Computed values

triclinic cobalt(II) hexafluoroarsenate (P-1, triclinic) / r²SCAN+U+rVV10 / bulk over shear modulus 1.51 / longitudinal sound speed 3.62 km/s / transverse sound speed 2.15 km/s / mean sound speed 2.38 km/s / Debye temperature 311 K / minimum lattice thermal conductivity 0.85 W/(m K)
hexagonal ScAuSi (P-6m2, hexagonal) / r²SCAN / volume 18 Å³/atom; vs observed: volume = 17.42 Å³/atom (diffraction)
monoclinic ZnNiF5 (C2/c, monoclinic) / r²SCAN+U / energy of formation -2.1 eV/atom
trigonal SrCrAsO6 (P312, trigonal) / r²SCAN+U shifted to the HSE06 gap / refractive index at long wavelengths 2.16 / electronic permittivity 4.65 / refractive index at 589 nm 2.38 / birefringence at long wavelengths 0.179 / birefringence at 589 nm 0.350 / onset of direct absorption at 1 per μm 2.20 eV
monoclinic RbCoOs2O8 (C2/m, monoclinic) / r²SCAN+U / net moment 0.0 μB/atom
Ba2SrCaPt (P4/mmm) / r²SCAN / states at the Fermi level per eV per atom of its element (Ba 5d) 0.75 / states at the Fermi level per eV per atom of its element (Sr 4d) 0.89 / states at the Fermi level per eV per atom of its element (Ca 3d) 0.27 / states at the Fermi level per eV per atom of its element (Pt 5d) 0.060
tetragonal Ti3MnIr2 (P4/mmm, tetragonal) / r²SCAN / states at the Fermi level per eV per atom of its element (Ti 3d) 0.75 / states at the Fermi level per eV per atom of its element (Mn 3d) 0.21 / states at the Fermi level per eV per atom of its element (Ir 5d) 0.85
hexagonal K6Na3AlSb4 (P6_3/mmc, hexagonal) / r²SCAN+rVV10 / quadrupole coupling size (Na) 1.15 MHz / highest NQR line (Na) 0.633 MHz / field gradient Vzz (Al) 4.16 ×10²¹ V/m² / field gradient's asymmetry (Al) 0.00 / quadrupole coupling size (Al) 14.7 MHz / highest NQR line (Al) 4.42 MHz